Simulation summary

According to HSE06+D3(BJ), HfZrS4 (P-3m1) (+0.75% (0001) biaxial strain) has a computed band gap of 1.72 eV.

According to HSE06, MgZnO2 (P4/mmm) has a computed band gap of 3.33 eV. As measured, MgZnO2 (alloy, P63mc) has a band gap of 4.5 eV (film).

According to r²SCAN, Mg2Ga3AlO8 (R3m) (-1.5% (0001) biaxial strain) has a lattice constant a of 5.756 Å, a lattice constant c of 14.41 Å, a density of 4.974 g/cm³, a mean distance to the nearest neighbour of 1.889 Å, a shortest distance from O to its first shell of neighbours of 1.809 Å and a longest distance from O to its first shell of neighbours of 2.062 Å.

According to r²SCAN, Cu2ZnGeTe2Se2 (P1) (remark: without LO-TO splitting) has a top optical phonon of 238 cm⁻¹.

According to GGA-PBEsol, VW2B2 (P4/mbm) has an energy of formation of -0.57 eV per atom.

At the rSCAN level, L12 Ni3Ge (Pm-3m) shows a mean Fermi velocity of 1.525 10⁵ m/s.

At the HSE06 level, RbBa2TlI6 (R3) shows a lattice constant a of 8.994 Å, a lattice constant c of 23.36 Å, a density of 4.037 g/cm³, a mean distance to the nearest neighbour of 3.474 Å and a mean distance from Ba to its 6 nearest neighbours of 3.458 Å.

At the HSE06 level, K2Ag2ThS4 (C2/m) (remark: doubtful) shows a hole mass (harmonic mean over directions) of 0.848 m_e.

According to AFQMC, strontium metasilicate (Pm-3m) (under an applied pressure of 5 GPa) has a bulk modulus of 257 GPa. Experiment gives SrSiO3 (Pm-3m) at ambient pressure a bulk modulus of 211 GPa (diamond-anvil cell P-V data).

At the rVV10 level, Sn2TiTe6 (C2/m) shows a bulk modulus of 35 GPa.

At the r²SCAN level, Ga2Al2N3P (Cm) shows a volume of 13.1 Å³ per atom.

According to r²SCAN, CsKNaSb (P-3m1) ([11-20] axis strained uniaxially by -4.5%) (remark: without LO-TO splitting) has a top optical phonon of 168 cm⁻¹.

At the HSE12 level, CsCl-type CaPd (Pm-3m) shows a volume of 22.2 Å³ per atom.

According to r²SCAN, rock-salt indium(III) arsenide (-1% (001) biaxial strain) has a density of 6.980 g/cm³, a mean distance to the nearest neighbour of 2.813 Å, a shortest distance from As to its first shell of neighbours of 2.813 Å, a longest distance from As to its first shell of neighbours of 2.852 Å and a strain normal to the (001) plane of 0.363 %. In the lab, unstrained InAs (zincblende, F-43m) shows a density of 5.667 g/cm³.

At the r²SCAN level, Bi2TaNbO8 (P2) shows a static permittivity of 55.0.

According to GGA-PBEsol, InAl2BAs4 (P3m1) has an elastic constant C44 of 29.91 GPa, a Poisson's ratio (Hill average) of 0.292, a Vickers hardness (empirical estimate) of 5.297 GPa, a longitudinal speed of sound in a polycrystal of 5.109 km/s, a transverse speed of sound in a polycrystal of 2.770 km/s and an elastic Debye temperature of 329.6 K.

At the r²SCAN level, Ir2NiSi6 (P-3m1) (in the Co2NiSi6 lattice) shows a mean distance to the nearest neighbour of 2.275 Å and a mean distance from the Ir site to its 8 nearest neighbours of 2.334 Å.

According to GGA-PBEsol, YLuPSbO8 (I-4m2) (on the lattice of YLuPAsO8) (remark: without LO-TO splitting) has a top optical phonon of 1060 cm⁻¹.

At the GGA-PBEsol level, TaW3C2N2 (P3m1) (remark: without LO-TO splitting) shows a top optical phonon of 694 cm⁻¹.

At the HSE06 level, ZnCdAt4 (P2221) shows a computed smallest direct gap of 2.580 eV.

At the HSE06 level, BiGaO3 (R3c) (remark: doubtful: it includes the strain energy of another functional's geometry) shows an energy of formation of -1.52 eV per atom.

According to HSE03, dihafnium sulfide (P63/mmc) ([11-20] axis strained uniaxially by +2.4%) has a volume of 19.6 Å³ per atom.

At the PBEsol+DMFT level, W2AlNi (Pmm2) shows a computed band gap of 0.00 eV.

At the r²SCAN level, Mg6IrPd2 (P-3m1) shows a resistivity at 300 K of 9.4 μΩ cm.